Calculated properties

A Sb_S center (site 4 of 5) in W3MoS5Te3 in No. 1 (sublattice concentration 1/10) was studied in DFT (LDA), where its calculated widest gap near the Fermi level equals 0.534 eV and its calculated gap between filled and empty levels equals 0.000 eV. Experiment gives undoped RbZn2BO3Br2 (R32) an optical gap of 5.79 eV (UV absorption edge). Within DFT-HSE06, a Se_Br center in RbZn2BO3Br2 in No. 155 (sublattice concentration 1/8) is found to have a calculated widest gap near the Fermi level of 2.788 eV, a calculated gap between filled and empty levels of 1.367 eV, a net spin moment of the cell of 1 μB and a largest spin moment on one atom of 0.531 μB. In experiments on undoped CuGaS2 (I-42d), the band gap is 2.4 eV. Within M05, a Sb_S center in chalcopyrite copper gallium disulfide in No. 122 (sublattice concentration 1/16) (remark: doubtful: the run may have ended in a false, metastable or unconverged electronic or spin state) is found to have a calculated widest gap near the Fermi level of 0.877 eV, a calculated gap between filled and empty levels of 0.000 eV, a net spin moment of the cell of 0.500 μB and a largest spin moment on one atom of 0.177 μB. Within r²SCAN+D3(BJ)-ATM, a neutral V_H center in Cs4HClBr2 in No. 10 (32-atom supercell) is found to have a calculated widest gap near the Fermi level of 2.375 eV and a calculated gap between filled and empty levels of 0.745 eV.